Computed values

Within DFT (PBE), WVO4 (space group P2/c) (remark: doubtful) is found to have a largest local magnetic moment (spin contribution) of 2.072 Bohr magnetons.
Within r2SCAN meta-GGA, FeLi3As2O8 (space group No. 15) is found to have a largest local magnetic moment (spin contribution) of 4.160 Bohr magnetons.
MnSO4 (space group No. 216) (under an applied pressure of 1.5 GPa) was studied in r2SCAN meta-GGA, where its largest local magnetic moment (spin contribution) equals 4.527 Bohr magnetons. In the lab, MnSO4 (orthorhombic, Cmcm) at ambient pressure shows an ordered moment of 4.8 μB (for Mn, 4.2 K).
Ir2CoPtO6 (space group No. 10) was studied in PBE+U, where its largest local magnetic moment (spin contribution) equals 2.700 Bohr magnetons.
BiMnS3 (space group C2/m) was studied in optB88-vdW, where its largest local magnetic moment (spin contribution) equals 2.795 Bohr magnetons.
NbCrLiO4 (space group No. 74) was studied in DFT-LDA, where its largest local magnetic moment (spin contribution) equals 2.034 Bohr magnetons.
Within DFT (PBEsol), CrVO4-type PVO4 (space group No. 63) (ferromagnetically ordered) is found to have a largest local magnetic moment (spin contribution) of 1.869 Bohr magnetons. Measurements on PVO4 (Cmcm) find an ordered moment of 0.8 μB (for V, at 2 K, by neutron diffraction, on a powder).
MnLi2SiO4 (space group No. 42) (+1% (100) biaxial strain) was studied in DFT (PBEsol), where its largest local magnetic moment (spin contribution) equals 4.339 Bohr magnetons, its energy difference ΔE with respect to the unstrained lattice equals 0.910 meV per atom and its average in-plane stress (tensile positive) equals 1.757 GPa.
MnYGdSe4 (space group No. 4) was studied in PBE+U, where its largest local magnetic moment (spin contribution) equals 6.890 Bohr magnetons.
Within r2SCAN meta-GGA, Cr3SbO7 (space group No. 160) is found to have a largest local magnetic moment (spin contribution) of 2.920 Bohr magnetons.
Within PBEsol+U, NbCrO4 (space group No. 65) (AFM, alternating (110) planes) is found to have a largest local magnetic moment (spin contribution) of 2.944 Bohr magnetons.
Within DFT (PBE), VO2 (space group No. 87) is found to have a largest local magnetic moment (spin contribution) of 0.791 Bohr magnetons.
PdCuNa4F8 (space group No. 2) (-1.6% (100) biaxial strain) was studied in r2SCAN meta-GGA, where its largest local magnetic moment (spin contribution) equals 0.761 Bohr magnetons.
Within DFT-LDA, Li6NiCl8 (space group Fm-3m) is found to have a largest local magnetic moment (spin contribution) of 1.376 Bohr magnetons.
MnMg2P2O8 (space group No. 14) was studied in PBE+U, where its largest local magnetic moment (spin contribution) equals 4.660 Bohr magnetons.
Ni2ZrTiO6 (space group R3) was studied in r2SCAN meta-GGA, where its largest local magnetic moment (spin contribution) equals 1.663 Bohr magnetons.
FeBi2ScO6 (space group No. 146) (+2% (0001) biaxial strain) was studied in DFT-LDA (remark: not the ground state), where its largest local magnetic moment (spin contribution) equals 4.079 Bohr magnetons.
Within PBE+U, Ga12NiGd2 (space group No. 125) is found to have a largest local magnetic moment (spin contribution) of 6.930 Bohr magnetons.
NiKP3O9 (space group No. 146) (-1.5% (11-20) biaxial strain) was studied in DFT (PBE), where its largest local magnetic moment (spin contribution) equals 1.650 Bohr magnetons, its energy difference ΔE with respect to the unstrained lattice equals 2.278 meV per atom and its average in-plane stress (tensile positive) equals -1.292 GPa.
Within PBE+U, Zn2MnRb3F9 (space group No. 194) is found to have a largest local magnetic moment (spin contribution) of 4.670 Bohr magnetons.
Within DFT-LDA, LiCoPO4 (space group Pnma) is found to have a largest local magnetic moment (spin contribution) of 2.560 Bohr magnetons. Experiment gives LiCoPO4 (Pnma) an ordered moment of 3.35 μB (olivine, for Co).
NiSrGe2O6 (space group No. 15) was studied in PBE+U, where its largest local magnetic moment (spin contribution) equals 1.810 Bohr magnetons.
Within DFT (PBE), TaVSe5 (space group I4mm) (remark: doubtful) is found to have a largest local magnetic moment (spin contribution) of 0.330 Bohr magnetons.
Ti6Fe16Ir7 (space group Fm-3m) was studied in DFT (PBE), where its largest local magnetic moment (spin contribution) equals 2.390 Bohr magnetons.
Within DFT (PBEsol), La3FeAl2O9 (space group P4/mmm) (-2% biaxial strain in the (110) plane) (remark: doubtful) is found to have a largest local magnetic moment (spin contribution) of 1.986 Bohr magnetons.
Ni5CoY2 (space group No. 160) was studied in DFT (PBE), where its largest local magnetic moment (spin contribution) equals 1.330 Bohr magnetons.
CrVLi2O4 (space group No. 12) (uniaxial strain ∥ [001]: +3%) was studied in r2SCAN meta-GGA, where its largest local magnetic moment (spin contribution) equals 2.788 Bohr magnetons.
Within DFT (PBE), Zn3Cu2Fe8B4 (space group No. 65) is found to have a largest local magnetic moment (spin contribution) of 1.690 Bohr magnetons.
Within r2SCAN meta-GGA, ordered Ba0.75Ca0.25VO3 (space group No. 47) is found to have a largest local magnetic moment (spin contribution) of 1.240 Bohr magnetons.
FeNaO2 (space group No. 166) (AFM, alternating (10-11) planes) was studied in HSE06 hybrid DFT, where its largest local magnetic moment (spin contribution) equals 0.913 Bohr magnetons. In the lab, FeNaO2 (β, Pna21) shows an ordered moment of 4.2 μB (for Fe, 290 K).
Mn2FeTe3 (space group R-3c) (+3% biaxial strain in the (0001) plane) was studied in DFT (PBEsol), where its largest local magnetic moment (spin contribution) equals 3.247 Bohr magnetons and its average in-plane stress (tensile positive) equals 3.226 GPa.
Within PBE+U, In6Au2GdNa3 (space group No. 194) is found to have a largest local magnetic moment (spin contribution) of 7.050 Bohr magnetons.